La2SeSF2 (P21/m), superlattice, 2/2 stacking
functional: TPSSh
calculated energy band gap: 1.86 eV

SnCu4Sc (F-43m)
functional: SCAN
density of states within about 0.4 eV of the Fermi energy: 0.563 states/eV per atom

VTiB2 (C2/m), superlattice, 4/4 stacking
functional: PBEsol
E_f: -0.86 eV atom⁻¹

NaCuMnSe2 (P3m1)
functional: r2SCAN
cell volume per atom: 21.0 A^3/atom

CoRuTiSc (P4mm)
functional: TM
net magnetization: 0.08 μ_B/atom

CuAl2-type Mo2B
functional: HSE06
cell volume per atom: 12.0 A^3/atom
expt.: volume 12.15 Å³/atom (diffraction)

ZnPbSe2, 2D sheet
functional: PBEsol
remark: doubtful
ionization energy: 3.35 eV

Cd3Tl3Zr (R-3m), superlattice, 1/1 stacking
functional: PET-MAD-S 1.6 (machine-learned potential)
E_f: 0.00 eV atom⁻¹

InS (Fm-3m)
functional: HSE06
calculated energy band gap: 0.00 eV
expt.: InS (Pnnm): band gap 1.9 eV (single crystal, 300 K, optical measurements)

BiAgSrSe3 (P21/m)
functional: r2SCAN+D3(BJ)
calculated energy band gap: 1.11 eV

WLaN2 (P4/mmm)
functional: r2SCAN
density of states within about 0.4 eV of the Fermi energy: 0.319 states/eV per atom

AgK2F5 (P4/mmm)
functional: r2SCAN
E_f: -2.12 eV atom⁻¹

rock-salt InSe
functional: rSCAN
E_f: -0.54 eV atom⁻¹
expt.: InSe (phase not stated): formation enthalpy -118 kJ/mol, or -0.6115 eV/atom (powder, 298.15 K, uncertainty 13 kJ/mol, auxiliary data not documented, oxygen combustion calorimetry)

Zn2SrBaSi2 (P4mm)
functional: PBEsol
E_f: -0.39 eV atom⁻¹

SnZrSi2O8 (I-4), superlattice, 1/1 stacking
functional: HSE06+BSE
E_B of the lowest-lying direct exciton: 0.626 eV
E_opt (first bright exciton): 4.191 eV
photon energy at which the absorption coefficient reaches 10 μm⁻¹: 4.098 eV
optical reflectance for 589 nm light: 11.99 %
index of refraction n for 589 nm light: 2.059

HgCdS2 (R3m)
functional: LDA
cell volume per atom: 24.5 A^3/atom